SrAg2GeS3Se in P21 by HSE -> energy of formation -0.83 eV/atom
Hf2CoIn in P4/mmm by RPA@PBEsol (remark: doubtful: it includes the strain energy of another functional's geometry) -> energy of formation -0.21 eV/atom
HgGe2SnSe4 in Cmmm by HSE (remark: doubtful: it includes the strain energy of another functional's geometry) -> energy of formation -0.17 eV/atom
Pd5AuBi4 in Immm by r²SCAN -> energy of formation -0.16 eV/atom
CsSbCl6 in R-3m by HSE -> energy of formation -1.15 eV/atom
ordered W0.75Mo0.25Si2 in Cmmm by GGA-PBEsol -> energy of formation -0.48 eV/atom
MgZrPdAg in F-43m by MS-B86bl -> energy of formation -0.45 eV/atom
YPdAu4 in F-43m by GGA-PBEsol -> energy of formation -0.48 eV/atom
Rb2NbI6 in Fm-3m by LDA (remark: doubtful: it includes the strain energy of another functional's geometry) -> energy of formation -1.23 eV/atom
Bi2S2Se in Pnnm by HSE (remark: doubtful: it includes the strain energy of another functional's geometry) -> energy of formation -0.30 eV/atom
MgSnZn2O4 in Pmm2 by GGA-PBEsol -> energy of formation -1.66 eV/atom
Sc3InO in Pm-3m by LAK -> energy of formation -1.54 eV/atom
FeAu8 in I4/mmm by MACE-MPA-0 (machine-learned potential) -> energy of formation 0.06 eV/atom
CrGeO3 in Pmma, moments aligned ferromagnetically by rVV10 -> energy of formation -1.63 eV/atom
ordered In0.5Al0.5P0.25Sb0.75 in P-4m2 by TPSS (remark: doubtful: it includes the strain energy of another functional's geometry) -> energy of formation -0.11 eV/atom
Nb5MnPt4 in P4/mmm by LDA (remark: doubtful: it includes the strain energy of another functional's geometry) -> energy of formation -0.49 eV/atom
C8H9N3O2Se2 in P-1 by r2SCAN+D3(BJ) -> energy of formation -0.04 eV/atom
Ti2InN in P63/mmc by HSE (remark: doubtful: it includes the strain energy of another functional's geometry) -> energy of formation -1.16 eV/atom
WMo2Se2Te4 in P3m1 by vdW-DF-cx -> energy of formation -0.30 eV/atom
W2PdPtNi2 in P4mm by PET-OMat-S (machine-learned potential) -> energy of formation -0.02 eV/atom
Cu2ZnSnS4 in Fmm2 by mBEEF (remark: doubtful: it includes the strain energy of another functional's geometry) -> energy of formation -0.50 eV/atom; vs measured: Cu2ZnSnS4 (I-4): formation enthalpy -467.6 kJ/mol, or -0.6058 eV/atom
Y2MnNi4P3 in P-4m2 by HSE (remark: doubtful: it includes the strain energy of another functional's geometry) -> energy of formation -0.97 eV/atom
VW3C2N2 in P3m1 by r²SCAN -> energy of formation -0.37 eV/atom
ordered ScIn0.8Ga0.2 in P4/mmm by GGA-PBEsol -> energy of formation -0.52 eV/atom
C10H12N4O5Se in P1 by r2SCAN+D3(BJ) -> energy of formation -0.39 eV/atom
Sb3NbO7 in C2221 by r²SCAN (remark: doubtful: it includes the strain energy of another functional's geometry) -> energy of formation -1.80 eV/atom
Ir2ZnGa in Fm-3m by LDA -> energy of formation -0.36 eV/atom
Zn2GePbP4 in I-4 by SevenNet-0 (machine-learned potential) -> energy of formation -0.05 eV/atom
BaCaSn2O6 in P4/mmm by HSE -> energy of formation -2.24 eV/atom
MnFe3PtNi in Pmm2 by GGA-PBEsol (remark: doubtful) -> energy of formation -0.05 eV/atom
La4GePTe2 in Imma, Imma order with 62% unlike pairs by SOGGA (remark: doubtful: it includes the strain energy of another functional's geometry) -> energy of formation -1.40 eV/atom
Cd2Zn5S7 in R3m by optB88-vdW (remark: doubtful: it includes the strain energy of another functional's geometry) -> energy of formation -0.90 eV/atom